crystal & space group & method & remark & result & measured \\
\hline
Na4BaP2 & R-3m & hybrid DFT (HSE06) & - & density 2.734 g/cm^3; mean nearest-neighbour distance 2.952 Å; length of lattice vector a 4.881 Å; c-axis length 25.72 Å; mean bond length between the P site and its 10 nearest neighbours 3.147 Å & - \\
PbZn3S2Se2 & Pm & hybrid DFT (HSE06) & - & density 5.240 g/cm^3; mean nearest-neighbour distance 2.422 Å; length of lattice vector a 6.697 Å; b 4.032 Å; c-axis length 7.364 Å; β (conventional cell) 94.63 degrees & - \\
Ti3VRh2Pt2 & Fmmm & DFT (r2SCAN) & not the ground state; doubtful & density 11.19 g/cm^3; mean nearest-neighbour distance 2.716 Å; length of lattice vector a 7.395 Å; b 7.959 Å; c-axis length 7.973 Å; average distance d_avg from V to the 12 nearest atoms 2.750 Å & - \\
ZrMoZn6 & P4/mmm & DFT (r2SCAN) & - & density 7.791 g/cm^3; mean nearest-neighbour distance 2.735 Å; length of lattice vector a 3.958 Å; c-axis length 7.883 Å; mean bond length between the Zn site and its 12 nearest neighbours 2.796 Å & - \\
Ba2ZnP2 & Ibam & hybrid DFT (HSE06) & - & density 4.664 g/cm^3; mean nearest-neighbour distance 2.790 Å; length of lattice vector a 6.790 Å; b 13.17 Å; c-axis length 6.400 Å; average distance d_avg from P to the 2 nearest atoms 2.513 Å & a = 6.756, b = 13.108, c = 6.385 Å (single crystal, single-crystal X-ray diffraction, on the paper's own axes) \\
Ti2MoRu9 & P-3m1 & DFT (r2SCAN) & - & density 10.88 g/cm^3; mean nearest-neighbour distance 2.687 Å; length of lattice vector a 5.408 Å; c-axis length 6.635 Å; mean bond length between the Ti site and its 12 nearest neighbours 2.710 Å & - \\
Ba2La2AsP & Imma & DFT (r2SCAN) & - & density 5.577 g/cm^3; mean nearest-neighbour distance 3.296 Å; length of lattice vector a 6.593 Å; b 6.597 Å; c-axis length 18.02 Å; mean bond length between the La site and its 8 nearest neighbours 3.275 Å & - \\
LiNa2BiBr6 & R3 & DFT (r2SCAN) & - & density 3.932 g/cm^3; mean nearest-neighbour distance 2.835 Å; length of lattice vector a 7.150 Å; c-axis length 21.21 Å; mean bond length between the Li site and its 6 nearest neighbours 2.815 Å & - \\